Calculated properties

Bi2O2Se (space group No. 139), at 5 GPa
functional: LDA
V/N: 16.9 Å3/atom
measured: Bi2O2Se (I4/mmm) at ambient pressure: volume = 18.49 Å³/atom (diffraction)

CaCd2ZnTe4 (space group No. 160)
functional: SevenNet-l3i5+D3(BJ) (machine-learned potential)
V/N: 34.8 Å3/atom

LiCa2AgBr6 (space group No. 146)
functional: PBEsol+D3(BJ)
V/N: 26.6 Å3/atom

InGaAl2N4 (space group R3m), -1.2% biaxial strain in the (0001) plane
functional: r2SCAN
V/N: 11.7 Å3/atom